Calculated properties

α-NiMoO₄ in C2/m, +1.6% equibiaxial strain in (001) by r2SCAN+rVV10 => hole mass (harmonic mean over directions) 1.423 m_e, largest spin moment on one atom 1.664 μB, energy relative to the unstrained cell 4.042 meV/atom, mean in-plane stress, positive in tension 3.269 GPa [observed: unstrained NiMoO4 (C2/m): ordered moment 1.45 μB (for Ni, 1.5 K, neutron powder diffraction)]
LuGaH₄F₂ in I4/mmm by PBEsol (remark: doubtful) => hole mass (harmonic mean over directions) 0.463 m_e
SrSnSe₂ in Pmc2₁ by PBEsol => volume 28.7 Å³ per atom
MnCu5As in P4/mmm, at 20 GPa by PBEsol => net magnetic moment 0.53 μB per atom
Fe₂Co₂Ni₅Au₃ in Cm by PBEsol+DMFT => calculated band gap 0.00 eV
MoWCo4Ni2 in Cmmm, -2.4% biaxial strain in the (010) plane by HSE06 => calculated band gap 0.00 eV
Pd₂Pt₄Ge₃ in Amm2, uniaxial strain ε = +2% along [010] by optB86b-vdW => density of states within about 0.2 eV of the Fermi level 0.235 states/eV per atom
Sc₂IrCu in Fm3̄m by PET-OMAD-S (machine-learned potential) => bulk modulus 129 GPa
V₆RuCo in Pm3̄, uniaxial strain ε = -1% along [001] by r²SCAN => volume 12.8 Å³ per atom
Ga₃Y₄BN₈ in P3m1 by r²SCAN => hole mass (harmonic mean over directions) 2.747 m_e
Pb₂HgZnSe₄ in Pm by r²SCAN => density 6.502 g/cm³, mean distance to the nearest neighbour 2.610 Å, lattice constant a 6.632 Å, lattice constant b 4.181 Å, lattice constant c 9.177 Å, β of the conventional cell 91.14 °
SmAg₂Ge₂ in I4/mmm, -2% equibiaxial strain in (001) by PBEsol => density of states within about 0.2 eV of the Fermi level 2.332 states/eV per atom, spin polarisation near the Fermi level 88.30 %, largest spin moment on one atom 5.399 μB, energy relative to the unstrained cell 6.255 meV/atom, mean in-plane stress, positive in tension -2.375 GPa
InPSTe₂ in Imm2 by r²SCAN => longest distance from S to its first shell of neighbours 2.986 Å
Ti13Fe3 in Amm2 by PBEsol+DMFT => calculated band gap 0.00 eV
ZrRuSi in P6̄2m by TM (remark: doubtful: the k-mesh, or the interpolation on it, may be too coarse) => reflectance at 589 nm 55.33 %, refractive index at 589 nm 4.221, extinction coefficient at 589 nm 3.247
PbTi₄O₉ in C2 by r2SCAN+rVV10 => volume 13.5 Å³ per atom
InAlPAs in P3m1 by r²SCAN => mean electron effective mass 0.13 electron masses
KRuO₃ in R3̄ by MACE-MPA-0 (machine-learned potential) => formation energy -1.36 eV per atom
CuSiP₂ in I4̄2d, uniaxial strain ε = -1.2% along [100] by r²SCAN => lattice constant c 10.24 Å, density 3.606 g/cm³, mean distance to the nearest neighbour 2.255 Å, shortest distance from Si to its first shell of neighbours 2.256 Å, longest distance from Si to its first shell of neighbours 2.260 Å, mean transverse strain 0.579 %
BaCa₂Al in Cmcm, using the BaCa₂Sn cell parameters by PBEsol => calculated band gap 0.00 eV
Cu₄Hg₂SiGeS₄Se₄ in P1 by PET-MAD-S 1.6 (machine-learned potential) => volume 21.2 Å³ per atom
Ce₂Pt₄ZnSn₃ in P4̄m2 by PBEsol => formation energy -0.74 eV per atom
Mg₂TaO₃ in C2/m by TASK (remark: doubtful: a missing or small moment may come from starting with too little spin, or none) => density of states within about 0.4 eV of the Fermi level 0.271 states/eV per atom
A15 Mo₃Ir by HSE06 (remark: doubtful: it includes the strain energy of another functional's geometry) => formation energy -0.06 eV per atom